Formula  Symmetry  Functional  Result  experiment
cubic ordered In0.75Ga0.25N  Pm-3m, No. 221  PBEsol  ρ_calc 8.185 g/cm³; mean nearest-neighbour (NN) spacing 2.285 Å; unit-cell parameter a 4.569 Å; mean interatomic distance between gallium and its 6 nearest neighbouring atoms 2.285 Å; mean interatomic distance between indium and its 6 nearest neighbouring atoms 2.285 Å  -
monoclinic Cd4HgZnSe3Te3  Cm, No. 8  r2SCAN  ρ_calc 5.962 g/cm³; mean nearest-neighbour (NN) spacing 2.665 Å; unit-cell parameter a 16.53 Å; b 4.436 Å; unit cell dimension c 10.54 Å; interaxial angle β in the conventional cell 105.6 degrees  -
LaThRu6B4  P6/mmm  r2SCAN  ρ_calc 10.44 g/cm³; mean nearest-neighbour (NN) spacing 2.350 Å; unit-cell parameter a 5.539 Å; unit cell dimension c 6.109 Å; mean interatomic distance between thorium and its 20 nearest neighbouring atoms 3.161 Å; mean interatomic distance between lanthanum and its 20 nearest neighbouring atoms 3.164 Å  -
KNa3Te2  P-4m2  PBE  ρ_calc 2.772 g/cm³; mean nearest-neighbour (NN) spacing 3.257 Å; unit-cell parameter a 5.359 Å; unit cell dimension c 7.577 Å; mean interatomic distance between potassium and its 4 nearest neighbouring atoms 3.361 Å; mean interatomic distance between sodium and its 4 nearest neighbouring atoms 3.257 Å  -
MnP-type PdGe  -  PBEsol  ρ_calc 9.392 g/cm³; mean nearest-neighbour (NN) spacing 2.484 Å; unit-cell parameter a 5.717 Å; b 3.570 Å; unit cell dimension c 6.205 Å; mean interatomic distance between germanium and its 8 nearest neighbouring atoms 2.657 Å  a = 5.8, b = 3.5 Å (powder, X-ray diffraction, on the paper's own axes)
cubic Co3RuSi8 (cobalt ruthenium silicide)  Pm-3m, No. 221  LDA  ρ_calc 5.429 g/cm³; mean nearest-neighbour (NN) spacing 2.304 Å; unit-cell parameter a 5.357 Å; mean interatomic distance between cobalt and its 8 nearest neighbouring atoms 2.296 Å; mean interatomic distance between ruthenium and its 8 nearest neighbouring atoms 2.393 Å  -
tetragonal Ag2InGaTe4 (silver indium gallium telluride)  I-4, No. 82  PBEsol  ρ_calc 6.021 g/cm³; mean nearest-neighbour (NN) spacing 2.687 Å; unit-cell parameter a 6.347 Å; unit cell dimension c 12.47 Å; mean interatomic distance between indium and its 4 nearest neighbouring atoms 2.806 Å; mean interatomic distance between gallium and its 4 nearest neighbouring atoms 2.641 Å  -
cubic NbV intermetallic  Pm-3m, No. 221  PBEsol  ρ_calc 7.822 g/cm³; mean nearest-neighbour (NN) spacing 2.707 Å; unit-cell parameter a 3.126 Å; mean interatomic distance between vanadium and its 8 nearest neighbouring atoms 2.707 Å; mean interatomic distance between niobium and its 8 nearest neighbouring atoms 2.707 Å  -
Ba2CaPbTi4O12  I4mm  PBEsol  ρ_calc 6.123 g/cm³; mean nearest-neighbour (NN) spacing 2.059 Å; unit-cell parameter a 5.543 Å; unit cell dimension c 15.98 Å; mean interatomic distance between lead and its 12 nearest neighbouring atoms 2.769 Å; mean interatomic distance between calcium and its 12 nearest neighbouring atoms 2.754 Å  -
orthorhombic NiSn4 intermetallic  Ccce, No. 68  PBEsol  ρ_calc 7.983 g/cm³; mean nearest-neighbour (NN) spacing 2.690 Å; unit-cell parameter a 6.247 Å; b 11.39 Å; unit cell dimension c 6.238 Å; mean interatomic distance between nickel and its 8 nearest neighbouring atoms 2.699 Å  -
HfSnSeS3  C2/m  r2SCAN+D3(BJ)  ρ_calc 5.503 g/cm³; mean nearest-neighbour (NN) spacing 2.563 Å; unit-cell parameter a 12.92 Å; b 7.333 Å; unit cell dimension c 6.021 Å; interaxial angle β in the conventional cell 91.76 degrees  -
monoclinic InAlGa2As3Sb  Cm, No. 8  PBEsol  ρ_calc 5.096 g/cm³; mean nearest-neighbour (NN) spacing 2.501 Å; unit-cell parameter a 13.82 Å; b 4.168 Å; unit cell dimension c 7.207 Å; interaxial angle β in the conventional cell 99.82 degrees  -
rhombohedral MgHfO3 (magnesium hafnium oxide)  R3c, No. 161  PBE  ρ_calc 7.196 g/cm³; unit-cell parameter a 5.294 Å; unit cell dimension c 14.30 Å; mean interatomic distance between magnesium and its 3 nearest neighbouring atoms 2.065 Å  -
cubic Na3Au intermetallic  Fm-3m, No. 225  r2SCAN  ρ_calc 4.645 g/cm³; mean nearest-neighbour (NN) spacing 3.137 Å; unit-cell parameter a 7.245 Å; mean interatomic distance between gold and its 8 nearest neighbouring atoms 3.137 Å; mean interatomic distance between sodium and its 8 nearest neighbouring atoms 3.137 Å  -
trigonal TiSn3O8 (titanium tin oxide)  P3m1, No. 156  PBEsol  ρ_calc 2.661 g/cm³; mean nearest-neighbour (NN) spacing 1.864 Å; unit-cell parameter a 6.172 Å; unit cell dimension c 10.06 Å; mean interatomic distance between titanium and its 4 nearest neighbouring atoms 1.803 Å; mean interatomic distance between tin and its 4 nearest neighbouring atoms 1.918 Å  -
orthorhombic NbMo2WSe8 (niobium molybdenum tungsten selenide)  Pmm2, No. 25  r2SCAN+D3(BJ)  ρ_calc 7.326 g/cm³; mean nearest-neighbour (NN) spacing 2.537 Å; unit-cell parameter a 3.344 Å; b 12.88 Å; unit cell dimension c 5.793 Å; mean interatomic distance between molybdenum and its 6 nearest neighbouring atoms 2.537 Å  -